Calculated properties

At the PET-OMat-S (machine-learned potential) level, tetragonal Hf<sub>3</sub>RuRh<sub>2</sub> [P4/mmm] (pressure: 12 GPa) shows a volume of 16.3 Å³ per atom. According to SevenNet-l3i5 (machine-learned potential), Cr2MoMnO8 [Cm] has a volume of 12.5 Å³ per atom. At the r2SCAN meta-GGA level, Sc6Ni2Ga3Sn [I4mm] shows a volume of 18.3 Å³ per atom. At the PET-OMAD-S (machine-learned potential) level, tetragonal TaMoN [P4/nmm] (uniaxial strain ∥ [001]: +1%) shows a volume of 12.2 Å³ per atom. Experiment gives unstrained TaMoN (P4/nmm) a volume of 12.34 Å³/atom (diffraction). At the r2SCAN meta-GGA level, orthorhombic Sr<sub>2</sub>HfZrP<sub>4</sub> [Cmmm] (P2/m configuration, 62% heteroatomic pairs) shows a volume of 22.4 Å³ per atom. According to r2SCAN meta-GGA, Cd4Pd2GaAl [P-6m2] (+1.2% biaxial strain in the (0001) plane) has a volume of 18.7 Å³ per atom. According to r2SCAN meta-GGA, rhombohedral CdIn<sub>2</sub>SiO<sub>6</sub> [R3] (uniaxial strain ∥ [0001]: +1.5%) has a volume of 11.3 Å³ per atom. At the r2SCAN meta-GGA level, ScTa2Ga4 [I4/mmm] (+0.75% biaxial strain in the (001) plane) shows a volume of 17.3 Å³ per atom. At the AM05 level, orthorhombic CoCu<sub>5</sub> [Cmmm] (pressure: 5 GPa) shows a volume of 10.8 Å³ per atom. At the r2SCAN meta-GGA level, trigonal Ni<sub>2</sub>Ag<sub>2</sub>In<sub>5</sub>Bi [P3m1] shows a volume of 21.2 Å³ per atom. According to DFT (PBEsol), rhombohedral HfNb<sub>3</sub>O<sub>8</sub> [R-3m] (biaxial ε<sub>∥</sub> = -1%, (0001) plane) has a volume of 10.2 Å³ per atom. According to DFT (PBEsol), CaPt4In2Sn [R-3m] has a volume of 18.3 Å³ per atom. According to SCAN, cubic Cr<sub>2</sub>Ru [Fd-3m] has a volume of 11.9 Å³ per atom. At the r2SCAN meta-GGA level, monoclinic In<sub>3</sub>PAsSb [Pm] shows a volume of 29.7 Å³ per atom. According to DFT (PBEsol), orthorhombic Sr<sub>2</sub>Nb<sub>2</sub>O<sub>7</sub> [Cmc2<sub>1</sub>] has a volume of 13.7 Å³ per atom. In the lab, Sr2Nb2O7 (Cmc21) shows a volume of 13.58 Å³/atom (diffraction). At the r2SCAN meta-GGA level, orthorhombic PbGe<sub>2</sub>Si<sub>5</sub> [Pmm2] (pressure: 4 GPa) shows a volume of 21.7 Å³ per atom. At the EAM (force field) level, rhombohedral FeCoPt<sub>5</sub> [R3m] (uniaxial strain ∥ [0001]: +1%) shows a volume of 13.9 Å³ per atom. According to SCAN+rVV10, L12 FePt<sub>3</sub> (biaxial ε<sub>∥</sub> = +1.6%, (001) plane) (remark: not the ground state) has a volume of 14.3 Å³ per atom. Experiment gives unstrained FePt3 (Pm-3m) a volume of 14.42 Å³/atom (diffraction). At the r2SCAN meta-GGA level, MnNi2 [P21/m] (remark: doubtful: the cell isn't fully relaxed) shows a volume of 11.4 Å³ per atom. At the N12 level, orthorhombic NaNbF<sub>3</sub> [Imma] (remark: doubtful: the cells may be in different spin or electronic states, so their differences needn't come from the stated change) shows a volume of 12.3 Å³ per atom. According to PET-OMat-S (machine-learned potential), tetragonal WCu<sub>4</sub> [I4/m] has a volume of 12.7 Å³ per atom. According to r2SCAN meta-GGA, CoPd3 [R-3m] (at 10 GPa) has a volume of 13.4 Å³ per atom. According to rVV10, monoclinic C<sub>28</sub>H<sub>22</sub>O<sub>2</sub>S<sub>4</sub> [P2<sub>1</sub>/c] (pressure: 2 GPa) has a volume of 9.5 Å³ per atom. When C28H22O2S4 (P21/c) at ambient pressure is measured, the volume is 10.96 Å³/atom (173 K, diffraction). At the r2SCAN meta-GGA level, monoclinic TaNb<sub>2</sub>Ni<sub>2</sub>Al<sub>7</sub> [Cm] (pressure: 8 GPa) shows a volume of 14.3 Å³ per atom. According to GAM, tetragonal Ni<sub>3</sub>Pt<sub>4</sub>Cu [P4/mmm] (uniaxial strain ∥ [001]: +3%) has a volume of 13.8 Å³ per atom. According to r2SCAN meta-GGA, monoclinic SrCu<sub>2</sub>F<sub>6</sub> [C2/m] has a volume of 14.5 Å³ per atom. At the PET-OMat-S+D3(BJ) (machine-learned potential) level, monoclinic CBr<sub>3</sub>F<sub>3</sub>Ge [C2/m] (pressure: 3 GPa) shows a volume of 20.2 Å³ per atom. According to HSE06 hybrid DFT, tetragonal FrRb<sub>2</sub>SbTe<sub>4</sub> [I-42m] has a volume of 47.4 Å³ per atom. According to rSCAN, cubic Sn [Pm-3n] has a volume of 28.0 Å³ per atom. In the lab, Sn (I41/amd) shows a volume of 27.05 Å³/atom (diffraction). At the DFT (PBEsol) level, monoclinic TaIr<sub>6</sub>Ni<sub>2</sub> [C2/m] shows a volume of 13.7 Å³ per atom. According to WC, cubic Mn<sub>3</sub>Ge [Pm-3m] (uniaxial strain ∥ [001]: +3%) has a volume of 11.8 Å³ per atom. At the SevenNet-0 (machine-learned potential) level, tetragonal HfPd<sub>8</sub> [I4/mmm] shows a volume of 15.8 Å³ per atom.